DFT (PBEsol) predicts that gallium indium antimonide (GaInSb2) [No. 46] has a ΔEf of -0.08 eV per atom. PBE+D3(BJ) predicts that MgSiN2 [R3m] has a polycrystalline shear modulus in the Voigt-Reuss-Hill approximation of 74.01 GPa, an aggregate Young's modulus Y (VRH) of 190.9 GPa, a C11 of 293.9 GPa, a C12 of 101.2 GPa and a C13 of 55.90 GPa. Measurements on MgSiN2 (Pna21) find a shear modulus of 113 GPa (powder) and a Young's modulus of 281 GPa (ceramic). DFT (PBE) gives Si3Ge5 [P-43m] a density ρ of 4.155 g cm⁻³, an average nearest-neighbor distance of 2.434 Å, a lattice parameter a of 5.634 Å and an average distance from the Ge site to its 4 nearest neighbors of 2.446 Å. GFN1-xTB (tight binding) gives CSi3 [R3m] a volume per atom of 16.3 Å3/atom. MACE-MPA-0 (machine-learned potential) gives In5AlN5P [No. 156] a C44 of 25.21 GPa. PBE+D3(BJ) gives InGa2As3 [I-4m2] (+1.2% biaxial strain in the (001) plane) a volume per atom of 25.4 Å3/atom. EAM (force field) gives Co3Fe intermetallic [No. 123] (remark: not the ground state) a volume per atom of 11.3 Å3/atom. DFT (PBEsol) gives ScAlO3 (scandium aluminate) [No. 161] (at a pressure of 6 GPa) a ΔV/V0 of -3.085 %.